Computed values

Task: estimate the r²SCAN+D3(BJ)-ATM result for AlZrB4 (space group Pmma, #51) (2/2 superlattice).
Answer: volume 9.3 Å³/atom

Task: estimate the r²SCAN+rVV10 result for W5Cr3 (space group Im-3m, #229).
Answer: volume 14.2 Å³/atom

Q: What does HISS give for ordered CdSe0.2Te0.8 (space group R3m, #160)?
A: The volume is 33.5 Å³/atom.

Task: estimate the DFT-LDA result for Ti4Pt4Si3Ge (space group P-43m).
Answer: volume 16.4 Å³/atom

Task: estimate the vdW-DF-cx result for antifluorite Mg2C (+1.5% (001) biaxial strain).
Answer: volume 14.2 Å³/atom

Task: estimate the vdW-DF-C09 result for ZnCuNiY (space group R3m, #160).
Answer: volume 16.3 Å³/atom

Q: What does vdW-DF3-opt1 give for Ca2GeO4 (space group Pbam)?
A: The volume is 11.8 Å³/atom.
Experiment gives Ca2GeO4 (Pnma) a volume of 14.46 Å³/atom (295 K, diffraction).

Q: What does HISS give for In2Au4SbBi (space group Fmmm, #69) (remark: doubtful: it relaxed to a cell whose proportions differ from the given one's by over 8%)?
A: The volume is 23.6 Å³/atom.

Q: What does DFT (PBEsol) give for Pb3S2Se (space group I4/mmm, #139) (at a pressure of 4 GPa)?
A: The volume is 25.0 Å³/atom.

Q: What does GAM give for GaCsH4 (space group F-43m, #216)?
A: The volume is 21.9 Å³/atom.

Task: estimate the HSE06 hybrid DFT result for delta-SnAu (space group P6_3/mmc, #194) (uniaxial [0001] strain of +1%).
Answer: volume 23.1 Å³/atom
In experiments on unstrained SnAu (P63/mmc), the volume is 22.35 Å³/atom (diffraction).

Q: What does r2SCAN meta-GGA give for SnCd2SiP4 (space group I-4, #82) (+2.4% (110) biaxial strain)?
A: The volume is 24.1 Å³/atom.

Q: What does r2SCAN meta-GGA give for In3Rh5PdGd3 (space group Imm2, #44)?
A: The volume is 18.5 Å³/atom.

Task: estimate the AM05 result for AuScO2 (space group R-3m, #166).
Answer: volume 13.7 Å³/atom

Q: What does HSE06 hybrid DFT give for LuZr3In2 (space group P-3m1)?
A: The volume is 23.3 Å³/atom.

Task: estimate the DFT (PBEsol) result for AlTa (space group P2_13, #198).
Answer: volume 16.9 Å³/atom

Q: What does MACE-MPA-0 (machine-learned potential) give for BeTe (space group F-43m) (-0.75% uniaxial strain along [001])?
A: The volume is 23.1 Å³/atom.

Q: What does HSE06 hybrid DFT give for Ga3N2As (space group Imm2)?
A: The volume is 14.5 Å³/atom.

Task: estimate the rVV10 result for rock-salt LaO (space group Fm-3m, #225).
Answer: volume 17.6 Å³/atom

Q: What does GFN1-xTB (tight binding) give for GeSi6C (space group R3m, #160) (uniaxial [1-100] strain of +2.4%)?
A: The volume is 20.0 Å³/atom.

Q: What does r2SCAN meta-GGA give for SnWTiHf (space group P4mm, #99)?
A: The volume is 18.5 Å³/atom.

Task: estimate the r2SCAN meta-GGA result for ordered Ta2Si0.75Ge0.25 (space group P422, #89).
Answer: volume 16.2 Å³/atom

Q: What does DFT (PBEsol) give for CuY2Ca (space group P4/mmm, #123)?
A: The volume is 27.8 Å³/atom.

Q: What does DFT-LDA give for ZnAgCu2 (space group P4/mmm, #123)?
A: The volume is 12.7 Å³/atom.